{"formula": "GdCo5As2P", "sg": "Cmcm", "xc": "PBE+U", "a-axis lattice constant [Å]": 3.652, "b lattice parameter [Å]": 11.79, "c lattice constant [Å]": 11.59}
{"formula": "LuLaIr6B4", "sg": "P6/mmm", "xc": "SCAN", "D(E) averaged from about 0.4 eV below to about 0.4 eV above E_F [states/eV per atom]": 0.326}
{"formula": "HgZn5Se6", "sg": "Pm", "xc": "DFT-LDA", "mean atomic volume [Å3/atom]": 23}
{"formula": "SnSi5C6", "sg": "R3", "case": "ε_biax = +1.6% in the (0001) plane", "xc": "HSE06@PBE", "computed E_g^dir [eV]": 3.771}
{"formula": "TiNiGeSi", "sg": "Pm", "case": "+3% uniaxial strain along [100], other dimensions held", "xc": "DFT (PBE)", "D(E) averaged from about 0.2 eV below to about 0.2 eV above E_F [states/eV per atom]": 0.630, "energy relative to the unstrained structure [meV atom⁻¹]": 9.222, "σ (uniaxial, tension positive) [GPa]": 6.493}
{"formula": "LiAlTaP3", "sg": "Ama2", "case": "under +3% shear between [001] and [010]", "xc": "r2SCAN meta-GGA", "D(E) averaged from about 0.4 eV below to about 0.4 eV above E_F [states/eV per atom]": 0.259}
{"formula": "Ta2O5", "sg": "I4/mmm", "xc": "DFT-LDA", "density [g/cm3]": 5.656, "mean NN distance [Å]": 1.897, "a-axis lattice constant [Å]": 5.215, "c lattice constant [Å]": 9.540, "minimum distance from Ta to any other atom [Å]": 1.876, "experiment": "Ta2O5 (rhombic): density = 8.2 g/cm³"}
{"formula": "ThPt2Si2", "sg": "P4/nmm", "case": "ε_biax = -1% in the (001) plane", "xc": "DFT (PBEsol)", "D(E) averaged from about 0.2 eV below to about 0.2 eV above E_F [states/eV per atom]": 0.339, "energy relative to the unstrained structure [meV atom⁻¹]": 2.521, "average in-plane normal stress (+ tensile, − compressive) [GPa]": -2.418}
{"formula": "TaNbBi2", "sg": "Imm2", "xc": "DFT (PBE)", "ΔH_f [eV per atom]": 0.4}
{"formula": "bcc Nb", "xc": "DFT (PBE)", "D(E) averaged from about 0.2 eV below to about 0.2 eV above E_F [states/eV per atom]": 1.538, "Fermi velocity averaged over the Fermi surface [10⁵ m/s]": 5.524, "ħω_p (directional average) [eV]": 9.100, "product of resistivity and electron mean free path, averaged over directions [10⁻¹⁶ Ω m²]": 3.953, "experiment": "plasma energy = 7.91 eV (from infrared Drude fit, optical), product of resistivity and mean free path = 3.72 10⁻¹⁶ Ω m² (the material constant of Mayadas et al.)"}
{"formula": "SnSiO4", "sg": "Pmn21", "case": "-0.75% biaxial strain in the (100) plane", "xc": "rigid-ion Morse (force field)", "energy relative to the unstrained structure [meV atom⁻¹]": 1.661, "average in-plane normal stress (+ tensile, − compressive) [GPa]": -3.540}
{"formula": "rock-salt ZrC", "sg": "Fm-3m", "xc": "DFT (PBE)", "elastic modulus C44 [GPa]": 152.5, "Hill-averaged Poisson ratio": 0.209, "speed of sound (longitudinal, polycrystalline) [km/s]": 8.222, "polycrystalline transverse sound velocity [km/s]": 4.985, "elastic Debye temperature θ_D [K]": 694.5, "experiment": "C44 = 159.3 GPa (rock salt, single crystal), Poisson's ratio = 0.19 (cubic), longitudinal speed of sound = 8.24 km/s (298 K), Debye temperature = 700 K (from elastic constants, per gram-atom basis, average or preferred value)"}
{"formula": "Cs4TiSnCl12", "sg": "P4/mmm", "case": "at p = 1 GPa", "xc": "DFT-LDA", "mean atomic volume [Å3/atom]": 26}
{"formula": "BaSr2Ti3O9", "sg": "P4/mmm", "xc": "rigid-ion Morse (force field)", "mean atomic volume [Å3/atom]": 12}
{"formula": "LaCoCuSi2", "sg": "I-4m2", "xc": "r2SCAN meta-GGA", "remark": "doubtful: it includes the strain energy of another functional's geometry", "ΔH_f [eV per atom]": -0.6}
{"formula": "Ga3AlIn2N6", "sg": "P31m", "xc": "DFT (PBE)", "remark": "doubtful: it includes the strain energy of another functional's geometry", "ΔH_f [eV per atom]": -0.5}